ordered W$_{0.5}$Mo$_{0.5}$SSe (P$\bar{6}$m2) ((0001) biaxial strain ε$_∥$ = -1.5%, ordered-cell indexing) was studied in r2SCAN meta-GGA, where its calculated largest gap near E$_F$ equals 0.973 eV and its calculated electronic gap between occupied and empty levels equals 0.973 eV. When W0.5Mo0.5SSe (alloy, P63/mmc) is measured, the optical gap is 1.74 eV (nanostructure, UV-Vis absorbance).
Within HSE06@PBE, a neutral O vacancy in α-Ga2O3 (R-3c) (40-atom cell) (remark: doubtful: the cell, or its vacuum, may be too small for this result) is found to have a calculated largest gap near E$_F$ of 3.143 eV and a calculated electronic gap between occupied and empty levels of 3.143 eV. Experimentally, undoped Ga2O3 (α, corundum, R-3c) has a band gap of 5.1 eV.
B2SbAs (R3m) was studied in rSCAN, where its calculated largest gap near E$_F$ equals 0.814 eV and its calculated electronic gap between occupied and empty levels equals 0.814 eV.
Within r2SCAN+D3(BJ), a neutral missing O atom (next to 1 Al and 1 Cu) in Cu$_3$In$_2$AlO$_6$ (C2/m) (36-atom simulation cell) is found to have a calculated largest gap near E$_F$ of 1.488 eV and a calculated electronic gap between occupied and empty levels of 1.488 eV.
Within HSE06 hybrid DFT, a neutral Te vacancy (site 6 of 9) in BiSb5Te9 (P1) (30-atom cell) is found to have a calculated largest gap near E$_F$ of 0.607 eV and a calculated electronic gap between occupied and empty levels of 0.607 eV.
GaAl$_5$As$_6$ (Pmm2) was studied in HSE06 hybrid DFT, where its calculated largest gap near E$_F$ equals 2.113 eV and its calculated electronic gap between occupied and empty levels equals 2.113 eV.
Within HSE06 hybrid DFT, a neutral missing Si atom in willemite-II silicon nitride (28-atom simulation cell) is found to have a calculated largest gap near E$_F$ of 3.056 eV, a calculated electronic gap between occupied and empty levels of 1.453 eV, a total magnetic moment per cell of 4 Bohr magnetons and a largest atomic spin magnetic moment of 0.526 Bohr magnetons. When undoped Si3N4 (amorphous) is measured, the band gap is 5.0 eV (298 K).
A neutral missing Se atom (site 3 of 3) in arsenic triselenide (C2/m) (30-atom simulation cell) was studied in HSE06 hybrid DFT, where its calculated largest gap near E$_F$ equals 1.066 eV and its calculated electronic gap between occupied and empty levels equals 1.066 eV. In the lab, undoped As2Se3 (amorphous) shows an optical gap of 1.8 eV (bulk glass).
Within GGA-PBE, I substituting for Se in a sheet of SiSSe (1 in 12) is found to have a calculated largest gap near E$_F$ of 0.610 eV and a calculated electronic gap between occupied and empty levels of 0.000 eV.
Mg$_2$CdZn$_3$Se$_6$ (P3m1) was studied in GGA-PBEsol, where its calculated largest gap near E$_F$ equals 1.041 eV and its calculated electronic gap between occupied and empty levels equals 1.041 eV.
Within GGA-PBEsol, Mg$_3$SeTe$_2$ (Imm2) is found to have a calculated largest gap near E$_F$ of 2.043 eV and a calculated electronic gap between occupied and empty levels of 2.043 eV.
Hf2ZrTiO8 (I-42m) was studied in LAK, where its calculated largest gap near E$_F$ equals 3.907 eV and its calculated electronic gap between occupied and empty levels equals 3.907 eV.
Within HSE06@PBE, BiSbSTe$_2$ (R3m) is found to have a calculated largest gap near E$_F$ of 0.335 eV and a calculated electronic gap between occupied and empty levels of 0.335 eV.
Within r2SCAN meta-GGA, a substitutional Cu impurity at the Mg site in ordered Mg$_{0.5}$Zn$_{0.5}$O (P$\bar{4}$m2) (1 in every 8 substituted) is found to have a calculated largest gap near E$_F$ of 0.916 eV and a calculated electronic gap between occupied and empty levels of 0.752 eV. As measured, Mg0.5Zn0.5O (alloy) has a band gap of 4.5 eV (film, metastable solid solution).
A substitutional Sn impurity at the Al site (site 2 of 3) in ordered Ga$_{0.5}$Al$_{1.5}$BP$_3$ (Cm) (1 in every 9 substituted) was studied in r2SCAN+D3(BJ), where its calculated largest gap near E$_F$ equals 0.885 eV and its calculated electronic gap between occupied and empty levels equals 0.000 eV.
NaCl-type magnesium selenide was studied in PBE+D3(BJ), where its calculated largest gap near E$_F$ equals 1.790 eV and its calculated electronic gap between occupied and empty levels equals 1.790 eV. When MgSe (zinc blende, F-43m) is measured, the band gap is 4.05 eV (300 K).
A neutral missing Al atom in ordered AlSb$_{0.75}$P$_{0.25}$ (P$\bar{4}$3m) (32-atom simulation cell) was studied in LAK, where its calculated largest gap near E$_F$ equals 1.082 eV and its calculated electronic gap between occupied and empty levels equals 0.000 eV.
Within GGA-PBEsol, a substitutional As impurity at the S site (site 1 of 2) in ordered MgS$_{0.5}$Se$_{0.25}$Te$_{0.25}$ (Imma) (1 in every 8 substituted) is found to have a calculated largest gap near E$_F$ of 0.477 eV and a calculated electronic gap between occupied and empty levels of 0.000 eV.
Within HSE06 hybrid DFT, ordered Hf$_{0.75}$Zr$_{0.25}$O$_2$ (Pmm2) is found to have a calculated largest gap near E$_F$ of 6.112 eV and a calculated electronic gap between occupied and empty levels of 6.112 eV.
Within PBE0@PBE, a substitutional S impurity at the Te site in ordered ZnTe$_{0.25}$Se$_{0.75}$ (P$\bar{4}$3m) (1 in every 4 substituted) is found to have a calculated largest gap near E$_F$ of 2.809 eV and a calculated electronic gap between occupied and empty levels of 2.809 eV.
21R-SiC (R3m) was studied in GGA-PBEsol, where its calculated largest gap near E$_F$ equals 1.735 eV and its calculated electronic gap between occupied and empty levels equals 1.735 eV. Measurements on SiC (R3m) find a band gap of 2.86 eV (21R, exciton energy gap, at 4.2 or 6 K).
Within HSE06+D3(BJ), a neutral missing K atom in KBBF (KBe$_2$BO$_3$F$_2$) (36-atom simulation cell) is found to have a calculated largest gap near E$_F$ of 7.859 eV, a calculated electronic gap between occupied and empty levels of 0.000 eV, a total magnetic moment per cell of 1 Bohr magnetons and a largest atomic spin magnetic moment of 0.168 Bohr magnetons. In the lab, undoped KBe2BO3F2 (R32) shows an optical gap of 8.45 eV (UV absorption edge).
ordered Sn$_{0.5}$Si$_{0.5}$C (P3m1) was studied in GGA-PBE, where its calculated largest gap near E$_F$ equals 0.782 eV and its calculated electronic gap between occupied and empty levels equals 0.782 eV.
Within PBE+D3(BJ), W3MoS8 (P-6m2) is found to have a calculated largest gap near E$_F$ of 0.832 eV and a calculated electronic gap between occupied and empty levels of 0.832 eV. As measured, Mo0.25W0.75S2 (alloy, P63/mmc) has an optical gap of 1.9 eV (1 layer, reflectance contrast at room temperature).